{"formula": "tetragonal Ti₃NbN₄", "sg": "P4/mmm", "xc": "DFT (PBE)", "calculated band gap [eV]": 0.0}
{"formula": "Li3N-type Na₃N", "measured": "Na3N (Pm-3m): volume 26.37 Å³/atom (293 K, diffraction)", "xc": "SevenNet-l3i5 (machine-learned potential)", "volume [Å³/atom]": 21}
{"formula": "half-Heusler YPtBi", "case": "point defect Sb_Bi, 1 of 8 replaced", "xc": "DFT (PBE)", "substitution energy [eV]": -0.5}
{"formula": "(100) tetragonal ZrO₂ surface", "case": "7.2 Å thick film", "xc": "HSE06 hybrid DFT", "ionization energy [eV]": 7.1}
{"formula": "trigonal ordered Cd₀.₅Mg₀.₅Te", "sg": "P3m1", "case": "point defect V_Mg (q = 0), 36-site supercell, all Δμ = 0 relative to the elemental phases", "xc": "r2SCAN+D3(BJ)-ATM", "remark": "doubtful: it includes the strain energy of another functional's geometry", "formation energy [eV]": 4.3}
{"formula": "trigonal PbBr₂", "sg": "P3̄m1", "case": "two-dimensional structure, 3 ML", "xc": "rev-vdW-DF2", "mean distance to the nearest neighbour [Å]": 3.058, "height between the outermost atoms [Å]": 16.10, "mean spacing of the layers [Å]": 6.353}
{"formula": "In3Sb3Se2STe6", "case": "sheet", "xc": "DFT (PBEsol)", "mean distance to the nearest neighbour [Å]": 2.841, "height between the outermost atoms [Å]": 6.902, "lattice constant a [Å]": 7.190, "mean distance from Se to its 3 nearest neighbours [Å]": 2.805, "mean distance from S to its 3 nearest neighbours [Å]": 2.678}
{"formula": "TiO2", "case": "(100) film, about 9 Å thick, with Te for the outermost O", "xc": "RPBE", "work function [eV]": 4.4}
{"formula": "(001) B1 ScN surface", "case": "20.1 Å thick film", "xc": "DFT (PBE)", "remark": "doubtful: it includes the strain energy of another functional's geometry", "surface energy [J/m2]": 1.2}
{"formula": "triclinic ordered WSe₁.₅Te₀.₅", "sg": "P1̄", "case": "point defect V_Te (q = 0), 24-atom host supercell", "xc": "HSE06@PBE", "calculated widest gap near the Fermi level [eV]": 1.023, "calculated gap between filled and empty levels [eV]": 1.023}
{"formula": "argutite (GeO₂)", "case": "(100) surface, 13.3 Å thick film", "xc": "revPBE+D3(BJ)", "electron affinity [eV]": 6.2}
{"formula": "(001) cubic Pd surface", "sg": "Fm3̄m", "case": "21.3 Å thick film", "measured": "Pd (fcc, Fm-3m): mean surface energy 2.1 J/m²", "xc": "DFT (PBE)", "remark": "doubtful: it includes the strain energy of another functional's geometry", "surface energy [J/m2]": 1.5}
{"formula": "P-Cu₂WS₄", "case": "two-dimensional structure, 1 monolayer", "xc": "r2SCAN+D3(BJ)", "formation energy [eV/atom]": -0.5}
{"formula": "trigonal Mg₂CdZnO₄", "sg": "P3m1", "case": "point defect V_Cd (q = 0), 32-atom host supercell", "xc": "DFT (PBEsol)", "calculated widest gap near the Fermi level [eV]": 1.203, "calculated gap between filled and empty levels [eV]": 0.015}
{"formula": "(112̄0) rhombohedral InGa₂Al₂Sb₅ surface", "sg": "R3m", "case": "8.9 Å thick film", "xc": "DFT-LDA", "remark": "doubtful: it includes the strain energy of another functional's geometry", "surface energy [J/m2]": 0.6}
{"formula": "(001) rocksalt NaCl surface", "case": "14.0 Å thick film", "measured": "NaCl (Fm-3m): ionisation energy 8.54 eV (photoelectric threshold)", "xc": "SCAN", "ionization energy [eV]": 7.1}